{"compound": "Al1 C1 Ti2", "space_group": "R-3m", "system": "-1.5% biaxial strain in the (11-20) plane, other dimensions held", "method": "r²SCAN", "remark": "without LO-TO splitting", "highest zone-center phonon [cm-1]": 677}
{"compound": "Ba4 Bi1 O10 Y3", "space_group": "P1", "method": "SevenNet-0+D3(BJ) (machine-learned potential)", "remark": "without LO-TO splitting", "highest zone-center phonon [cm-1]": 613}
{"compound": "zinc-blende cobalt mononitride", "system": "at 6 GPa", "method": "r²SCAN", "remark": "without LO-TO splitting", "highest zone-center phonon [cm-1]": 666}
{"compound": "HfGe2", "space_group": "Cmcm", "method": "LDA", "volume [Å³/atom]": 17, "measured": "volume 18.03 Å³/atom (diffraction)"}
{"compound": "ordered Ta0.5Nb0.5Cr2", "space_group": "F-43m", "method": "GGA-PBEsol", "bulk modulus [GPa]": 254}
{"compound": "Ra2LuBiO6", "space_group": "Fm-3m", "method": "r²SCAN", "shear modulus (Hill average) [GPa]": 82.04, "Young's modulus (Hill average) [GPa]": 203.3, "Poisson's ratio (Hill average)": 0.239, "longitudinal speed of sound in a polycrystal [km/s]": 4.973, "transverse speed of sound in a polycrystal [km/s]": 2.912}
{"compound": "Nb3 Si2", "space_group": "P4/mbm", "method": "r²SCAN", "volume [Å³/atom]": 16}
{"compound": "Ge3 Pt1 Y1", "space_group": "I4mm", "method": "PET-OMat-S (machine-learned potential)", "volume [Å³/atom]": 20}